Simulation summary

When MgGeN2 (Pna21) is measured, the band gap is 4.28 eV (film, optical transmittance). Within GGA-PBEsol, MgGeN2 (#160) (+0.75% biaxial strain in the (0001) plane) (remark: doubtful) is found to have a calculated VBM–CBM gap of 0.18 eV.
Zn4TeSe3 (P-43m) was studied in PET-OMAD-S (machine-learned potential), where its G_Hill equals 26.78 GPa, its Young's modulus (Voigt–Reuss–Hill average) equals 69.68 GPa, its highest Gamma-point phonon wavenumber of the calculated cell equals 203.2 cm-1, its mixing enthalpy with respect to F-43m ZnSe and F-43m ZnTe equals 17.40 meV per atom, its Hill-averaged Poisson ratio equals 0.301 and its isotropic aggregate V_P equals 4.145 km/s.